## orthorhombic NbW3 [Immm]
LDA results
enthalpy of formation: -0.1 eV atom⁻¹

## LaLu2Cu [P4mm]
r²SCAN results
enthalpy of formation: 0.0 eV atom⁻¹

## rhombohedral CaCl2 [R-3m]
PET-MAD-S 1.6+D3(BJ) (machine-learned potential) results
average lattice thermal conductivity at 300 K: 3.596 W/mK
300 K lattice thermal conductivity (LTC) transverse to the c axis: 4.754 W/mK
lattice thermal conductivity parallel to c (300 K): 1.281 W/mK
lattice thermal conductivity (κxx + κyy + κzz)/3 at 300 K with one isotope per element: 3.638 W/mK
experiment: CaCl2 (Pnnm): thermal conductivity = 0.04 W/(cm K)

## monoclinic Ni10SnSi [C2/m]
r²SCAN results
atomic volume: 11 Å³ per atom

## Ga3AlP2Sb2 [Cmm2]
BLYP results
computed bandgap: 0.0 eV

## ilmenite-type MgGeO3 [R-3], +1% uniaxial strain along [0001]
PBEsol results
min. optical phonon freq. at Γ (imag. as negative): 194.9 cm⁻¹
average lattice thermal conductivity at 300 K: 14.46 W/mK
300 K lattice thermal conductivity (LTC) transverse to the c axis: 15.59 W/mK
lattice thermal conductivity parallel to c (300 K): 12.21 W/mK
lattice thermal conductivity (κxx + κyy + κzz)/3 at 300 K with one isotope per element: 14.81 W/mK

## trigonal HfTi2C2N [P3m1]
MACE-MPA-0 (machine-learned potential) results
G_VRH: 186.8 GPa
Hill-averaged Young's modulus: 452.8 GPa
elastic stiffness c11: 514.8 GPa
elastic stiffness c12: 140.3 GPa
elastic stiffness c13: 140.5 GPa
elastic stiffness c33: 484.8 GPa

## tetragonal CdMg4O5 [I-4m2], +4.5% shear strain between [001] and [100]
r2SCAN+D4 results
average electronic part of the relative permittivity: 3.253
mean long-wavelength refractive index: 1.804

## tetragonal NbGe2 [I4/mmm], on the lattice of VGe2
LDA results
D(E) averaged from about 0.2 eV below to about 0.2 eV above EF: 0.289 states/eV per atom
mean magnitude of the group velocity on the Fermi surface: 7.174 10⁵ m/s

## tetragonal Cu2AlGaS4 [I-4]
r2SCAN+D4 results
computed minimum direct band gap: 1.708 eV

## rhombohedral Be2Mg3Se5 [R3m]
HSE06 results
ρ_calc: 3.594 g/cm3
mean nearest-neighbor separation: 2.378 Å
lattice constant a: 3.957 Å
unit-cell parameter c: 49.67 Å
average nearest-neighbor distance at the 4-coordinate Mg site: 2.522 Å

## tetragonal SrZrO2Te [P4mm]
SevenNet-l3i5 (machine-learned potential) results
enthalpy of formation: -2.5 eV atom⁻¹

## tetragonal CaCo2SiPb [I4mm]
PBEsol results
min. optical phonon freq. at Γ (imag. as negative): 116.1 cm⁻¹

## L12 CoPt3
r²SCAN results
atomic volume: 14 Å³ per atom
experiment: volume = 14.06 Å³/atom (diffraction)

## trigonal Na2TiF6 [P-31m]
r2SCAN+D3(BJ)-ATM results
average electronic part of the relative permittivity: 2.171
mean long-wavelength refractive index: 1.474
birefringence (ne − no): 0.009
experiment: Na2TiF6 (P321): refractive index = 1.412 (at 589 nm, least principal value)

## In2CoNiSb2 [R3m], -0.5% biaxial strain in the (10-10) plane
r2SCAN+rVV10 results
D(E) averaged from about 0.2 eV below to about 0.2 eV above EF: 0.286 states/eV per atom
total energy per atom referenced to zero strain: 0.498 meV per atom
average of the two in-plane principal stresses (tension taken as positive): -0.836 GPa